{"formula": "Ge2AlGa3O8", "sg": "P1", "xc": "DFT-PBEsol", "formation energy per atom [eV/atom]": -1.85}
{"formula": "CsRbThBaS4", "sg": "P2/m", "xc": "DFT-r2SCAN", "calculated direct gap Eg,dir [eV]": 2.607}
{"formula": "BSeCl", "sg": "Amm2", "case": "ε = +2% along [010], all other strain components zero", "xc": "HSE06+D3", "calculated direct gap Eg,dir [eV]": 2.966, "strain energy Es [meV per atom]": 0.231, "uniaxial stress (+ tensile, − compressive) [GPa]": 0.191}
{"formula": "Pd3Se2", "sg": "R32", "case": "at 10 GPa", "xc": "DFT-PBEsol", "lowest zone-center optical phonon frequency (negative if imaginary) [1/cm]": 133.5}
{"formula": "Rb2NaTcO4", "sg": "I-4", "xc": "DFT-r2SCAN", "lowest zone-center optical phonon frequency (negative if imaginary) [1/cm]": 65.47}
{"formula": "Y4MgZn", "sg": "P4/mmm", "xc": "DFT-HSE06", "formation energy per atom [eV/atom]": -0.17}
{"formula": "MnFeO3", "sg": "R3", "xc": "rVV10", "N(E) within ~0.2 eV of EF [states/eV per atom]": 0.843, "spin polarisation near the Fermi level [%]": -8.97, "highest spin moment of any atom [μ_B]": 3.373}
{"formula": "Al3GaP2Bi2", "sg": "C2", "xc": "DFT-PBEsol", "calculated VBM–CBM gap [eV]": 0.76}
{"formula": "LuZrZnCd", "sg": "I4/mmm", "xc": "MS-PBEl", "atomic volume [Å³ per atom]": 21.3}
{"formula": "SnHfSiGeO7", "sg": "P1", "case": "[001] axis strained uniaxially by -2.4%", "xc": "DFT-PBEsol", "calculated VBM–CBM gap [eV]": 2.93}
{"formula": "MoRu4Co", "sg": "R3", "case": "(0001) biaxial strain, ε = +1.6%", "xc": "DFT-r2SCAN", "lowest zone-center optical phonon frequency (negative if imaginary) [1/cm]": 140.8}
{"formula": "Na2HOCl", "sg": "P21/m", "xc": "DSH", "calculated VBM–CBM gap [eV]": 8.31}
{"formula": "Ti2Sn", "sg": "P63/mmc", "case": "(0001) biaxial strain, ε = -3%", "xc": "r²SCAN+SOC", "calculated VBM–CBM gap [eV]": 0.00}
{"formula": "RbNaCd2P2", "sg": "P4mm", "xc": "DFT-r2SCAN", "remark": "doubtful", "static dielectric constant κ": 18.1}
{"formula": "TiCu3Zn4", "sg": "P4/mmm", "xc": "DFT-HSE06", "formation energy per atom [eV/atom]": -0.08}
{"formula": "Ga5P4As", "sg": "R3m", "xc": "HISS", "calculated direct gap Eg,dir [eV]": 2.551, "mh* (harmonic average over directions) [mₑ]": 0.243, "experiment": "GaP0.8As0.2 (alloy, F-43m): smallest direct gap = 2.44 eV (polycrystal, 1e+17 carriers per cm³, 300 K, electroreflectance)"}
{"formula": "Pb3S2Se", "sg": "I4/mmm", "case": "pressure: 4 GPa", "xc": "DFT-r2SCAN", "lowest zone-center optical phonon frequency (negative if imaginary) [1/cm]": 33.61}
{"formula": "HfPtSi", "sg": "F-43m", "case": "[001] axis strained uniaxially by -1%", "xc": "SCAN", "strain energy Es [meV per atom]": 0.989, "uniaxial stress (+ tensile, − compressive) [GPa]": -1.763}
{"formula": "Ni4Sn5Ge3", "sg": "P-43m", "case": "+2.4% uniaxial strain along [001]", "xc": "rMS-RPBEl", "strain energy Es [meV per atom]": 4.097, "uniaxial stress (+ tensile, − compressive) [GPa]": 3.085}
{"formula": "Hf2TiSiC4", "sg": "P3m1", "xc": "DFT-r2SCAN", "lowest zone-center optical phonon frequency (negative if imaginary) [1/cm]": 52.82, "directionally averaged lattice thermal conductivity κL at room temperature [W/m-K]": 33.28, "phonon thermal conductivity perpendicular to the c-axis at room temperature [W/m-K]": 45.30, "κL along the c axis at room temperature [W/m-K]": 9.235, "orientation-averaged phonon thermal conductivity at room temperature for isotopically pure material [W/m-K]": 34.38}
{"formula": "NbNi2Zn3", "sg": "P4/mmm", "xc": "DFT-r2SCAN", "atomic volume [Å³ per atom]": 13.0}
{"formula": "HfSc5Ru4Ga2", "sg": "I4/mmm", "xc": "OFR2", "calculated VBM–CBM gap [eV]": 0.00}
{"formula": "HgZn4Te5", "sg": "R3m", "case": "pressure: 1.5 GPa", "xc": "Stillinger-Weber (force field)", "atomic volume [Å³ per atom]": 28.5}
{"formula": "BiSbSeTe2", "sg": "P2/m", "xc": "rVV10", "atomic volume [Å³ per atom]": 33.1}
{"formula": "NbInSn", "sg": "Cmcm", "xc": "BEEF-vdW", "N(E) within ~0.2 eV of EF [states/eV per atom]": 0.416}
{"formula": "BaSr3AsSbBr2", "sg": "Pm", "xc": "DFT-HSE06", "formation energy per atom [eV/atom]": -1.71}
{"formula": "Fe2Rh", "sg": "Fd-3m", "xc": "DFT-HSE06", "atomic volume [Å³ per atom]": 13.2}
{"formula": "LaCoAl5", "sg": "P4/mmm", "xc": "DFT-r2SCAN", "C33 [GPa]": 195.1, "C44 [GPa]": 61.33, "νH": 0.193, "longitudinal sound speed in the polycrystalline material [km/s]": 6.480, "shear sound speed (polycrystalline) [km/s]": 3.998, "elastic-constant Debye temperature TD [K]": 496.8}
{"formula": "alpha-ZnP2", "sg": "P43212", "case": "+4.5% shear strain between [001] and [100]", "xc": "DFT-HSE06", "calculated direct gap Eg,dir [eV]": 2.320, "experiment": "unstrained ZnP2 (P41212): smallest direct gap = 2.46 eV (optical spectra)"}
{"formula": "CdPtSn2O6", "sg": "Cmmm", "case": "pressure: 3 GPa", "xc": "rev-vdW-DF2", "calculated VBM–CBM gap [eV]": 0.00}
{"formula": "In4GaAsSb4", "sg": "Imm2", "case": "pressure: 3 GPa", "xc": "DFT-r2SCAN", "atomic volume [Å³ per atom]": 30.8}
{"formula": "GeSnTeSe", "sg": "Cm", "xc": "vdW-DF-cx", "mh* (harmonic average over directions) [mₑ]": 0.171}